Simulation summary

Formula & Space group & System & Functional & Remark & Result & observed \\
\hline
NbW4Mo & C2/m & at p = 6 GPa & PET-OMAD-S (machine-learned potential) & - & lowest q = 0 optical phonon frequency ν_opt (minus sign if imaginary) 148.2 1/cm & - \\
MnHgS2 & Pmc2_1 & - & HSE03 & not the ground state & cell volume per atom 24 Å3/atom & - \\
LaMoN3 & Pmc21 & -0.8% uniaxial strain along [010] & r²SCAN & - & cell volume per atom 13 Å3/atom & - \\
LiSb3O4Cl2 & Amm2 & - & PBE0 & without LO-TO splitting & maximum zone-center phonon frequency (no LO-TO splitting) 588 1/cm & - \\
K2Sn2Se5O & P1 & - & PBEsol & doubtful: it relaxed to a cell whose proportions differ from the given one's by over 8% & ε_s 13 & - \\
Zr6Ti4CuAg & I4/mmm & - & LDA & doubtful: it includes the strain energy of another functional's geometry & mixing energy relative to Zr3Ti2Ag and Zr3Ti2Cu in the P4/mmm structure 13.29 meV/atom & - \\
Ga3Al3P2Sb4 & P3m1 & - & PBEsol & - & bulk modulus B 59 GPa & - \\
MoO3 & Cc & - & r²SCAN & - & cell volume per atom 14 Å3/atom & MoO3 (Pnma): volume = 12.68 Å³/atom (293 K, diffraction) \\